Computed values

DFT-PBE predicts that ordered Si1.5Ge1.5N4 (R-3m) has a directionally averaged hole effective mass (harmonic mean) of 0.652 m₀, a Hill shear modulus of 200.8 GPa, a Young's modulus E in the Hill approximation of 476.7 GPa, a frequency of the highest optical mode at Γ in the computed cell of 855.0 cm⁻¹ and a mixing energy relative to Ge3N4 and Si3N4 in the Fd-3m structure of 80.09 meV per atom.
DFT-PBEsol gives a (11-20) surface slab of B2NP (approximately 7 Å thick, indexed in the unit cell of the ordered structure) an electron affinity (EA) of 4.93 eV.
DFT-PBE predicts that NbRu2Al (P4/mmm) has a volume of 14.8 Å³/atom. In the lab, NbRu2Al (Fm-3m) shows a volume of 14.43 Å³/atom (diffraction).
HSE06@PBE predicts that a (0001) film of SiO2 (about 13 Å thick, with S for the outermost O) has an ionization energy of 7.98 eV.
HSE06@PBE gives a (010) slab of PbSnS2 (Amm2) (film thickness 4.1 Å) a computed VBM–CBM gap of 2.06 eV. In experiments on bulk PbSnS2 (Pnma), the optical gap is 1.05 eV.
DFT-HSE06 gives ordered MoS0.5Se1.5 (P3m1) a computed largest spacing between adjacent energy levels near the Fermi level of 1.264 eV and a computed energy gap between occupied and unoccupied states of 1.264 eV.
HSE06@PBE gives a (10-11) slab of Li2SnN2 (P-3m1) (film thickness 5.0 Å) an ionization energy of 3.94 eV.
PET-OMat-S (machine-learned potential) gives RuCoNiPdSi8 (R3m) a compression modulus of 147 GPa.